Simulation summary

Formula	Space group	Theory	V/N [A^3/atom]	experiment
BaCdO₂	Pnma	r²SCAN	16.9	volume 16.86 Å³/atom (diffraction)
ErCo3Si2	Imma	r²SCAN	13.1	-
Cl₂PbTe₂Tl	P2₁/m	r2SCAN+rVV10	29.7	-
Ca4NCl5	C2/m	r²SCAN	23.9	-
Ag₂Sc₂Tc	P4/mmm	r²SCAN	18.0	-
Bi₂ClCsF₆	Amm2	r2SCAN+rVV10	18.2	-
ordered InI₀.₅Cl₀.₅	R-3m	r2SCAN+rVV10	33.5	-
B₄Ir₄RuSr₂	Fmmm	r²SCAN	14.4	-